Q: What does GGA-PBEsol give for NaNbTe2 (P-6m2)?
A: The mean atomic volume is 24.7 A^3/atom.

Q: What does LDA give for Mg2AlSi2 (Immm) (ε_[010] = -1.6%, uniaxial)?
A: The mean atomic volume is 17.6 A^3/atom.

Q: What does PET-OMAD-S (machine-learned potential) give for CaAg2Al (P63/mmc)?
A: The mean atomic volume is 20.6 A^3/atom.

Task: estimate the HSE result for Pb2MnWO6 (P21/c) (remark: not the ground state).
Answer: mean atomic volume 13.2 A^3/atom

Q: What does GGA-PBEsol give for ordered CdSe0.8Te0.2 (R3m) ((11-20) plane strained biaxially by +0.5%)?
A: The mean atomic volume is 29.5 A^3/atom.

Task: estimate the r²SCAN result for L12 Pt3Ag (Pm-3m) (ε_[110] = -1%, uniaxial).
Answer: mean atomic volume 15.6 A^3/atom
In the lab, unstrained Pt3Ag (Pm-3m) shows a volume of 14.83 Å³/atom (diffraction).

Q: What does PET-OMat-S (machine-learned potential) give for Ir5Pt3Ni2 (Cm) (Cm order with 48% unlike pairs)?
A: The mean atomic volume is 14.2 A^3/atom.

Task: estimate the r2SCAN-L result for ordered Cd0.2Mg0.8S0.4Se0.6 (I-4m2).
Answer: mean atomic volume 25.0 A^3/atom

Task: estimate the GFN1-xTB (tight binding) result for VMo3SSe7 (Pm) (remark: doubtful: it relaxed to a cell whose proportions differ from the given one's by over 8%).
Answer: mean atomic volume 18.7 A^3/atom

Q: What does GGA-PBEsol give for CaTiH6 (R-3m) (remark: doubtful: it relaxed to a cell whose proportions differ from the given one's by over 8%)?
A: The mean atomic volume is 8.6 A^3/atom.

Task: estimate the r²SCAN result for Ti2NbVO8 (P2/m).
Answer: mean atomic volume 10.8 A^3/atom

Task: estimate the r²SCAN result for LaPd6As (P4/mmm).
Answer: mean atomic volume 16.9 A^3/atom